Computed values

SnAg4Sb (P4mm, no. 99) by SevenNet-l3i5 (machine-learned potential) => elastic stiffness coefficient c44 4.16 GPa, Poisson's ratio from the Hill-averaged bulk and shear moduli 0.439
Ca3SrPo4 (Pm-3m, no. 221) by LAK => V/N 37.9 Å³ per atom
AgCuC4N6 (Amm2, no. 38), biaxial ε∥ = +1%, (001) plane by GGA-PBEsol => CBM effective mass 0.38 m_0
WSnSe4 (P2/m, no. 10) by r²SCAN+rVV10 => ρ_calc 7.091 g/cc, mean distance to the closest neighbouring atom 2.565 Å, lattice parameter a 5.924 Å, unit cell dimension b 3.595 Å, c 6.808 Å, β angle of the conventional unit cell 92.51 degrees
Zn3MgSe3Te (Amm2, no. 38) by PBEsol+D3(BJ) => hole conductivity effective mass (directional harmonic mean) 0.236 m_0
PdScLiGe (P4222, no. 93) by r²SCAN => D(E) averaged from about 0.4 eV below to about 0.4 eV above EF 0.456 states/eV per atom, ΔE vs. F-43m order 332.5 meV per atom
AlRhRu2 (P4/mmm, no. 123) by LDA => bulk modulus B 270 GPa
NbGe (Immm, no. 71) by GGA-PBEsol => V/N 17.2 Å³ per atom
CO2 (carbon dioxide) (R-3m, no. 166), external pressure of 1.5 GPa by r²SCAN+D3(BJ) => V/N 12.4 Å³ per atom [observed: CO2 (Pa-3) at ambient pressure: volume 14.82 Å³/atom (150 K, diffraction)]
SnCr2NiO6 (R3, no. 146), biaxial ε∥ = +1.5%, (11-20) plane by rigid-ion Morse (force field) => strain energy Es 4.983 meV per atom, average of the two in-plane principal stresses (tension taken as positive) 4.969 GPa
GaAu2LaO4 (C2/m, no. 12), constrained to the LaAu2AlO4 lattice by HSE06 => calculated E_gap 1.99 eV
Ru5RhPt2 (P3m1), +2.25% uniaxial strain along [11-20], other dimensions held by PET-OMAD-S (machine-learned potential) => strain energy Es 10.56 meV per atom, σ (uniaxial, tension positive) 10.42 GPa
Pu4SeS3 (Pm-3m, no. 221), +2.4% (001) biaxial strain, out-of-plane dimension fixed by GGA-PBEsol => magnetic moment 2.84 μ_B/atom
Mg3BeTe4 (P-4m2, no. 115) by r²SCAN => CBM effective mass 0.45 m_0
SnHfS4 (P-4m2, no. 115) by PET-OMat-S (machine-learned potential) => heat of formation -0.96 eV atom⁻¹
C12H10CuN12 (P-1, no. 2), biaxial ε∥ = +1.5%, (001) plane by r²SCAN+D4 (remark: doubtful) => hole conductivity effective mass (directional harmonic mean) 2.813 m_0